Simulation summary

Formula; Space group; Case; Theory; Result; observed
AgSc4InS8; No. 216; -; DFT-r2SCAN; net spin moment 0.00 Bohr magnetons per atom; -
Cu2As4S3Cl2; No. 11; -; r2SCAN+rVV10; heat of formation -0.36 eV/atom; -
Sn impurity in strained Si(001) under Sb (ε = +0.3%, Δμ_Sb = −0.39 eV); -; -; r2SCAN; "surface energy per unit area 0.705 J/m²; Δμ at which the surface clears -1.08 eV; average surface stress -0.207 N/m; distance to the nearest phase boundary 0.69 eV; energy change on segregation -0.328 eV"; -
TiTaMoB6; P-6m2; -; DFT-r2SCAN; "ρ_calc 8.20 g/cm^3; cohesive energy 6.85 eV/atom; DOS(E_F) 0.371 per eV per atom"; -
BaBe2As2; No. 139; spin-paired calculation; DFT-PBE; heat of formation -0.63 eV/atom; -
Li4UO5; I4/m; -; r2SCAN+rVV10; heat of formation -2.73 eV/atom; formation enthalpy = -2639.4 kJ/mol (298.15 K, solution calorimetry)
LaHCl; No. 129; -; DFT-r2SCAN; "ρ_calc 5.00 g/cm^3; energy relative to competing phases 120 meV per atom; cohesive energy 4.06 eV/atom; DOS(E_F) 0.42 per eV per atom"; -
Ti2In2N; No. 164; -; DFT-r2SCAN; net spin moment 0.00 Bohr magnetons per atom; -
Na2PdCl6 (sodium hexachloropalladate); No. 14; -; HSE06+D3; "calculated smallest valence-to-conduction band separation at the same k-point 2.85 eV; ρ_calc 3.08 g/cm^3; energy relative to competing phases -29 meV per atom"; -
CN/Ge2/H slab (ε = −1.7%, n_e = 2.5×10¹³ cm⁻²); -; -; LDA (rigid bands); "Stark-induced change in the band gap 11 meV; voltage on the gate -1.34 V; capacitance-equivalent oxide thickness 1.94 nm"; -
Er3Pt2(01-12) surface; No. 164; -; DFT-r2SCAN; workfunction 3.31 eV; -
Mg2Rh; No. 139; -; DFT-r2SCAN; net spin moment 0.00 Bohr magnetons per atom; -
BaAg(101) surface; No. 62; -; DFT-r2SCAN; γ_surf 0.45 J/m²; -
Ni3As2S2; No. 164; -; DFT-r2SCAN; heat of formation -0.31 eV/atom; -
La2Ru2Al; Immm; -; DFT-r2SCAN; net spin moment 0.00 Bohr magnetons per atom; -
Ba2As2O7 (barium pyroarsenate); No. 62; -; DD-r2SCANH with spin-orbit coupling; bandgap difference (lowest direct − fundamental, DD-r2SCANH) 0.00 eV; -
CeBC; C2/m; -; r2SCAN+rVV10; heat of formation -0.49 eV/atom; -
BiSF; I4/m; -; DFT-r2SCAN; "ρ_calc 5.51 g/cm^3; energy relative to competing phases 69 meV per atom; cohesive energy 3.37 eV/atom"; -
K2Ag2Ca3Br10; No. 12; element: Ag, temperature: 600, vacancies: 0; PET-MAD, by classical dynamics; "log10 of the Ag tracer diffusivity (or its upper bound) at 600 K in the defect-free crystal from universal MLIP molecular dynamics -4.89 cm²/s; log10 of the Ag-ion conductivity (or its upper bound) at 600 K in the defect-free crystal from MD with a universal machine-learning potential -0.55 S/cm; activation energy for Ag diffusion in the perfect crystal from MD with a universal potential 0.15 eV"; -
GdIrSn; P-62m; -; DFT-r2SCAN; net spin moment 2.43 Bohr magnetons per atom; -
half-Heusler TiNiSb; -; -; DFT-r2SCAN; calculated energy band gap 0.00 eV; -
Ba3IrC; No. 63; -; r2SCAN+rVV10; net spin moment 0.19 Bohr magnetons per atom; -
YOF (yttrium oxyfluoride); No. 70; -; DFT-r2SCAN; heat of formation -4.18 eV/atom; YOF (R-3m): formation enthalpy = -1235 kJ/mol (powder, 298 K, oxide melt drop solution calorimetry)
20-µm-thick wurtzite BN drift layer doped at 3.7×10¹⁵ cm⁻³; -; -; DFT-PBEsol; excess energy over the binary phases 16.4 meV per atom; -
NaErCl4(001) surface; No. 13; -; r2SCAN+rVV10; CO adsorption energy with the functional used in this calculation -0.68 eV; -
Li2MgS2; No. 164; P replacing S; the study of a defect (r2SCAN+rVV10, against HSE06's band edges); ΔE_f of the defect at midgap under optimal growth conditions for its formation 0.76 eV; -
InSnF3; P-3; -; optB86b-vdW; calculated energy band gap 2.42 eV; -
LiYF4 (yttrium lithium fluoride); No. 88; -; DFT-r2SCAN; "ρ_calc 4.00 g/cm^3; energy relative to competing phases -10 meV per atom"; density = 3.99 g/cm³ (scheelite, 300 K)
anti-CdI2-type tantalum hemicarbide; -; -; DFT-r2SCAN; net spin moment 0.00 Bohr magnetons per atom; -
YBiO2Cl2; No. 129; -; DFT-HSE06; calculated energy band gap 3.89 eV; -
NiBe (nickel beryllide); No. 221; (310) surface plane, spin-paired calculation; DFT-PBE; workfunction 4.41 eV; -
ScAl3SiC4; P3m1; -; DFT-r2SCAN; "ρ_calc 3.30 g/cm^3; energy relative to competing phases 62 meV per atom; cohesive energy 5.93 eV/atom"; -